Within HSE06 hybrid DFT, Au2InSb (R-3m, no. 166) is found to have a computed band gap of 0.00 eV. a (110)-oriented Ti3SiO surface (Cmcm, no. 63) (slab thickness = 6.0 Å) was studied in DFT-LDA, where its computed band gap equals 0.00 eV. Within BEEF-vdW, Sn2GaNiAg2La3 (Amm2, no. 38) is found to have a computed band gap of 0.00 eV. A nanosheet of Mo2WTa2S10 (Cm, no. 8) (layer number N = 1) was studied in HISS, where its computed band gap equals 0.00 eV. The (110) surface of Na2LiRhH6 (Fm-3m) (7.6 Å film) was studied in DFT (PBEsol), where its computed band gap equals 2.66 eV. A nanosheet of PH4I (P4/nmm, no. 129) (2-layer) was studied in HSE06+D3, where its computed band gap equals 4.21 eV. The (100) surface of TaPd3 (Pmmn) (6.8 Å film) was studied in HSE06 hybrid DFT, where its computed band gap equals 0.00 eV. Y2BaS3 (C2/m, no. 12) was studied in r2SCAN meta-GGA, where its computed band gap equals 0.00 eV. Within HISS+SOC, AgPt2 (P21/m, no. 11) is found to have a computed band gap of 0.00 eV. BiAuRb2Cs3Sb (R3m, no. 160) was studied in BEEF-vdW, where its computed band gap equals 0.54 eV. Within HSEsol+SOC, a (010)-oriented slab of In3ZrHf2 (~13 Å thick ({110} of the parent tetragonal lattice)) is found to have a computed band gap of 0.00 eV. a (0001)-oriented Au2Co3Ta2 surface (R-3m, no. 166) (slab thickness = 6.6 Å) was studied in HISS, where its computed band gap equals 0.00 eV. VLuO3 perovskite was studied in HSEsol, where its computed band gap equals 2.30 eV. Within r²SCAN+rVV10, a nanosheet of InSn2SbTe5 (Cmc21, no. 36) (layer number N = 1) is found to have a computed band gap of 0.67 eV. Measurements on Cd0.6Mg0.4Te (alloy, F-43m) find a band gap of 2.35 eV (film, 5 K). a (100)-oriented Cd3Mg2Te5 surface (Imm2, no. 44) (slab thickness = 9.2 Å) was studied in HISS, where its computed band gap equals 2.98 eV. InSeO3F (P-1, no. 2) was studied in HSE06 hybrid DFT, where its computed band gap equals 4.74 eV.